Calculated properties

| crystal | space group | case | theory | remark | result | experiment |
|---|---|---|---|---|---|---|
| Ba₂WTiO₆ | Fm3̄m | at the lattice parameters of Sr₂WTiO₆ | PBEsol+DMFT | - | maximum dynamically screened moment of a d shell in the paramagnetic state 0.091 μB; largest equal-time local magnetic moment of any d shell 1.294 μB; quasiparticle mass enhancement 1.068 | - |
| Ba2Al2O5 | P4/mmm | on the lattice of Ba2Sc2O5 | DFT (r2SCAN) | doubtful | orientationally averaged effective hole mass (harmonic average) 1.121 m0 | - |
| Ta2Ru | C2/m | +1.2% uniaxial strain along [100] | DFT (r2SCAN) | - | density of states within about 0.2 eV of the Fermi energy 0.634 states/eV per atom; E(ε) − E(0) 1.353 meV/atom; uniaxial stress (tension positive) 2.319 GPa | - |
| Cd₃Ag₂Zn₂P₄ | P3̄m1 | - | DFT (r2SCAN) | - | cell volume per atom 19.2 A^3/atom | - |
| ordered CdS₀.₅Se₀.₅ | Fddd | - | hybrid DFT (HSE06) | - | computed bandgap 0.67 eV | - |
| MgCu₅S₅Se | P3m1 | - | MACE-MPA-0 (machine-learned potential) | - | cell volume per atom 19.3 A^3/atom | - |
| C2A | Immm | - | DFT-PBEsol | - | cell volume per atom 17.4 A^3/atom | - |
| ordered WTe₁.₂₅S₀.₇₅ | Cm | - | rVV10 | - | cell volume per atom 23.7 A^3/atom | - |
| Ba₂Bi₂S₇ | Imma | - | DFT (r2SCAN) | - | cell volume per atom 28.8 A^3/atom | - |
| C14H10N4O4 | P-1 | at 0.5 GPa | DSH | - | computed minimum vertical band gap 6.625 eV | - |
| h-ZrRuAs | - | - | DFT (r2SCAN) | - | density ρ 9.004 g/cm^3; mean NN distance 2.612 Å; lattice parameter a 6.599 Å; c 3.921 Å; average of the 9 shortest interatomic distances from the As site 2.674 Å | a = 6.586, c = 3.891 Å |
| HgPbS | P3m1 | at the lattice parameters of HgGeS | r2SCAN+rVV10 | - | threshold energy for strong absorption (10 per micrometer) 0.984 eV; optical reflectivity at a wavelength of 589 nm 36.89 %; refractive index at a wavelength of 589 nm 3.731; Im(ñ) at 589 nm 1.126; refractive index at a wavelength of 193 nm 1.401; Im(ñ) at 193 nm 1.752 | - |